First-principles data

Task: estimate the DFT (r2SCAN) result for Pb3Cd2S3Te2 (space group R3m).
Answer: hole mass (harmonic mean over directions) 0.511 m_e

Q: What does AFQMC give for aluminum nitride (AlN) (space group F-43m)?
A: The cohesive energy is 5.800 eV/atom.
When AlN (P63mc) is measured, the cohesive energy is 267 kcal/mol.

Task: estimate the DFT (r2SCAN) result for palladium nickel silicide (PdNiSi2) (space group P4/mmm) (keeping the PdNiGa2 lattice).
Answer: mean distance to the nearest neighbour 2.534 Å and mean distance from the Si site to its 13 nearest neighbours 2.704 Å

Q: What does r²SCAN+rVV10 give for GeTe (space group Cmcm)?
A: The density of states within about 0.2 eV of the Fermi level is 0.186 states/eV per atom and the mean Fermi velocity is 5.717 10⁵ m/s.

Task: estimate the TM result for ordered CdBeS0.5Se1.5 (space group P3m1).
Answer: theoretical band gap 1.21 eV

Q: What does vdW-DF2 give for intermetallic SrYAl2Ga2 (space group Imm2)?
A: The theoretical band gap is 0.00 eV.

Q: What does DFT (PBEsol) give for Ta2Nb2CN3 (space group Amm2)?
A: The volume is 10.8 Å³ per atom.

Task: estimate the hybrid DFT (HSE06) result for La6IrO12 (space group R-3) (+0.8% uniaxial strain along [0001]) (remark: without LO-TO splitting).
Answer: highest zone-center phonon 699 cm⁻¹

Task: estimate the DFT (r2SCAN) result for defect chalcopyrite CdGa2S4.
Answer: volume 22.8 Å³ per atom
Measurements on CdGa2S4 (I-4) find a volume of 22.37 Å³/atom (diffraction).

Task: estimate the PET-OMAD-S (machine-learned potential) result for strontium hafnium aluminum oxide (Sr2HfAlO6) (space group Fm-3m).
Answer: bulk modulus 161 GPa

Task: estimate the MACE-MPA-0 (machine-learned potential) result for beta-NaFeO2-type MgSiN2.
Answer: volume 10.9 Å³ per atom

Q: What does DFT (r2SCAN) give for iron silicide (FeSi) (space group Pm-3m) ((111) biaxial strain, ε = -2%)?
A: The volume is 9.9 Å³ per atom.